Simulation summary

- Ru₇Co (space group P4/mmm), +1.6% uniaxial strain parallel to [001]: DFT (PBEsol) density of states within about 0.2 eV of the Fermi level 1.128 states/eV per atom, energy relative to the unstrained cell 3.861 meV/atom, uniaxial stress, positive in tension 6.025 GPa
- L12 TaIr₃ (space group Pm-3m): r2SCAN+rVV10 density of states within about 0.2 eV of the Fermi level 0.303 states/eV per atom, mean Fermi velocity 6.776 10⁵ m/s, shear modulus (Hill average) 235.7 GPa, Young's modulus (Hill average) 580.6 GPa, elastic constant C11 598.4 GPa, elastic constant C12 241.7 GPa
- Hg₃Sb (space group Pmmm), P = 4 GPa: DFT (PBE) density of states within about 0.2 eV of the Fermi level 0.424 states/eV per atom, mean Fermi velocity 9.362 10⁵ m/s
- ScAu₂ (space group I4/mmm): DFT (PBEsol) density of states within about 0.2 eV of the Fermi level 0.354 states/eV per atom, mean Fermi velocity 5.748 10⁵ m/s, melting point 1698 K [measured: melting point = 1865 K (polycrystal, high-temperature DTA)]
- NbTaCSi (space group Pmm2), fixed NbWCSi cell: r2SCAN meta-GGA density of states within about 0.2 eV of the Fermi level 0.402 states/eV per atom, mean Fermi velocity 3.045 10⁵ m/s
- Al₃Ni₂ (space group R-3m): PW91 density of states within about 0.2 eV of the Fermi level 0.629 states/eV per atom
- B₂NP (space group P-3m1): DFT (PBEsol) density of states within about 0.2 eV of the Fermi level 0.285 states/eV per atom, mean Fermi velocity 9.759 10⁵ m/s
- Ca₂CuGe (space group Amm2), fixed Ca₂AgGe cell: DFT (PBE) density of states within about 0.2 eV of the Fermi level 0.622 states/eV per atom, mean Fermi velocity 3.702 10⁵ m/s
- RbCuScN₂ (space group P-4m2), +3% uniaxial strain parallel to [100]: DFT-LDA density of states within about 0.2 eV of the Fermi level 0.652 states/eV per atom, largest spin moment on one atom 0.000 μB
- NiSc (space group Pm-3m): r2SCAN meta-GGA (remark: doubtful: the k-mesh, or the interpolation on it, may be too coarse) density of states within about 0.2 eV of the Fermi level 0.619 states/eV per atom
- Pt₂Ni₂SiGe₃ (space group Pm), +3.6% uniaxial strain parallel to [010]: rSCAN density of states within about 0.2 eV of the Fermi level 0.313 states/eV per atom
- Mo₂Co₂NiSi₄ (space group P3m1), -3% biaxial strain parallel to (0001): DFT (PBE) density of states within about 0.2 eV of the Fermi level 0.390 states/eV per atom